We ran HSE06 on rhombohedral BiCuP2Se6 in R-3 and found that its calculated E_gap is 1.74 eV. As measured, BiCuP2Se6 (P-31c) has a band gap of 1.2 eV (powder, 295 K, diffuse reflectance).

We ran r²SCAN+U on tetragonal NiGeWO6 in P4_2nm and found that its mass per unit volume is 7.38 g/cm³ and its energy relative to competing phases is 54 meV atom⁻¹.